Computed values

At the the learned potential PET-OMATPES, at its own relaxed structure and not DFT's level, Ni9Sc2Si2Ti6 (space group P-6m2, #187) shows a volume, as a learned potential alone relaxes it of 13.21 Å³ per atom, a formation energy, as a learned potential alone relaxes it of -0.537 eV per atom and an energy above rivals, as a learned potential alone relaxes it of 37 meV per atom.
At the hybrid DFT (HSE06) level, BiCaCs (space group P63/mmc, #194) shows a theoretical least direct gap of 0.59 eV.
According to r2SCAN+rVV10, CsNb3S6 (space group P-62m, #189) has a volume of 25.9 Å³/atom.
According to DFT (r2SCAN), Rb3Ag3F13 (space group P1) has a volume of 17.9 Å³/atom.
At the r2SCAN+rVV10 level, Br2I2Nb (space group C2/m, #12) shows a net moment of 0.00 μB/atom.
According to hybrid DFT (HSE06), thorium oxysulfide (ThOS) (space group P4/nmm, #129) has a theoretical band gap of 2.05 eV. Measurements on it find a band gap of 2.22 eV (single crystal, single-crystal optical absorption).
According to DFT (r2SCAN), Tl2SnS3 (space group Pnma) has a net moment of 0.00 μB/atom.
At the DFT (r2SCAN) level, B2KO6P (space group P1, #1) shows a density of 3.00 g/cm³, an energy above competing phases of 33 meV/atom and a cohesive energy of 5.85 eV/atom.
At the DFT-PBE level, Ag2Be6S7 (space group I-4m2) shows an energy of formation of -0.79 eV/atom.
According to DFT (r2SCAN), CaN3NbSr2 (space group Cmcm, #63) has a theoretical band gap of 1.09 eV.
According to DFT-PBE, rubidium orthoborate (Rb3BO3) (space group P63/m, #176) has an energy of formation of -1.86 eV/atom.
At the r2SCAN+rVV10 level, ilmenite-type O3SbTl shows a net moment of 0.00 μB/atom.
At the r2SCAN+U level, CsTiF4 (space group P4/nmm) shows a volume of 17.2 Å³/atom. Measurements on CsTiF4 (P4/nmm) find a volume of 16.91 Å³/atom (diffraction).
At the hybrid DFT (HSE06) level, Al2TeS2 (space group I41md) shows a theoretical band gap of 3.52 eV.
According to DFT (r2SCAN), tantalum digermanide (TaGe2) (space group P6222, #180) has a net moment of 0.00 μB/atom.
At the r2SCAN+rVV10 level, B2Cl9Tl3 (space group P-1, #2) shows a volume of 27.0 Å³/atom.